First-principles data

| Compound | Symmetry | Case | Functional | Remark | Result | measured |
|---|---|---|---|---|---|---|
| Al2InScN4 | #115 | at 2.5 GPa | DD-r2SCANH | - | calculated direct band gap 3.741 eV | - |
| Mg2Si2P3Bi | #5 | - | PET-OMat-S (machine-learned potential) | without LO-TO splitting | maximum zone-center phonon frequency (no LO-TO splitting) 448 cm^-1 | - |
| Cs2NaKSe2 | #99 | - | PBEsol | - | conduction-band effective mass 0.34 m_0 | - |
| HfSeH2 | #160 | -2.25% biaxial strain in the (0001) plane | vdW-DF3-opt1 | - | calculated direct band gap 0.745 eV | - |
| AlRh2Ti | #123 | - | HSEsol | - | lowest Γ-point phonon frequency excluding acoustic modes (imaginary reported as negative) 141.4 cm^-1 | - |
| MgPb2S2Se | Immm | - | LDA | doubtful: the gap is so narrow that the bands may be inverted | harmonic mean of the directional hole effective masses 0.216 m_0 | - |
| Pt2NiAl3 | R3m | +0.5% biaxial strain in the (11-20) plane | SevenNet-l3i5 (machine-learned potential) | without LO-TO splitting | maximum zone-center phonon frequency (no LO-TO splitting) 294 cm^-1 | - |
| CSi3 | #115 | - | PBEsol | - | calculated band gap 0.00 eV | - |
| Al7Ti | #10 | - | r2SCAN | - | intrinsic resistivity at 300 K 12.7 micro-ohm cm | - |
| Mn2BaP2 | #164 | - | PBEsol | - | formation energy -0.62 eV/atom | - |
| W2Mo2Si7Ge | I4mm | at 3 GPa | r2SCAN | - | unit-cell edge length a 4.534 angstrom; c 15.66 angstrom; volumetric mass density 8.551 g/cm^3; mean nearest-neighbor separation 2.583 angstrom; shortest Ge nearest-neighbour distance 2.605 angstrom; longest Ge–neighbour distance in the first coordination sphere 2.650 angstrom | - |
| SnSi7 | Cmm2 | - | LDA | - | volume 22.7 Å^3/atom | - |
| MgCuInSn | P3m1 | - | HSE06 | doubtful | Fermi-surface average of vF 10.44 10⁵ m/s | - |
| PdLi5 | #189 | - | LDA | - | volume 14.9 Å^3/atom | - |
| Cd2ZnMgTe4 | #6 | - | WC | - | calculated band gap 0.94 eV | - |
| GaInZn4Sr2Ge2 | #38 | - | PBEsol | - | bulk modulus 60 GPa | - |
| SrAl2S4 | I422 | - | LDA | - | lowest Γ-point phonon frequency excluding acoustic modes (imaginary reported as negative) 65.00 cm^-1 | - |
| Ta2Mg4O9 | #176 | - | PBEsol | without LO-TO splitting | maximum zone-center phonon frequency (no LO-TO splitting) 824 cm^-1 | Ta2Mg4O9 (P-3c1): highest zone-centre phonon = 823 cm⁻¹ (powder, 84 K, Raman scattering) |
| BiPb2Sr | #123 | -0.8% biaxial strain in the (110) plane | LDA (VWN) | - | calculated band gap 0.00 eV | - |
| Co3Fe2MnSi6 | #12 | - | PBEsol | - | volume 10.3 Å^3/atom | - |
| AlMoTi4 | #123 | - | HSE06 | - | D(E) averaged from about 0.2 eV below to about 0.2 eV above EF 0.928 states/eV per atom | - |
| 3R-tantalum carbosulfide | - | - | rVV10 | - | volume 16.3 Å^3/atom | - |
| HfGeO4 | P-421m | - | r2SCAN+rVV10 | - | harmonic mean of the directional hole effective masses 1.982 m_0 | - |
| LiFeF6 | P312 | - | r2SCAN | without LO-TO splitting | maximum zone-center phonon frequency (no LO-TO splitting) 683 cm^-1 | - |
| Pt2TiS3Se3 | #8 | -1.5% biaxial strain in the (001) plane | r2SCAN+D3(BJ) | - | volume 20.2 Å^3/atom | - |
| ZnPt4Ag3 | #139 | - | PBEsol | - | lowest Γ-point phonon frequency excluding acoustic modes (imaginary reported as negative) 67.39 cm^-1 | - |
| Rh4SrP3 | #123 | - | LDA | - | D(E) averaged from about 0.2 eV below to about 0.2 eV above EF 0.343 states/eV per atom | - |
| ZrTaSeTe3 | P3m1 | +1% biaxial strain in the (0001) plane, other dimensions held | HISS+SOC | - | calculated band gap 0.00 eV | - |
| Al3AuY3Ge2 | #189 | - | PET-MAD-S 1.6 (machine-learned potential) | - | formation energy -0.82 eV/atom | - |
| ZnHfPtPd | F-43m | - | PBEsol+DMFT | - | maximum long-time d-shell magnetic moment in the paramagnetic phase 0.000 μB; largest unscreened (instantaneous) d-shell local moment 0.736 μB; quasi-particle mass in units of the bare band mass 1.006 | - |
| Ti3ZrN4O2 | #38 | - | r2SCAN | - | volumetric mass density 3.576 g/cm^3; mean nearest-neighbor separation 1.900 angstrom; unit-cell edge length a 5.406 angstrom; lattice parameter b 5.410 angstrom; c 10.25 angstrom; Zr–neighbour distance averaged over the 5 closest atoms 2.081 angstrom | - |
| NbSeS4 | #15 | - | HSE06+D3(BJ) | - | D(E) averaged from about 0.4 eV below to about 0.4 eV above EF 0.253 states/eV per atom | - |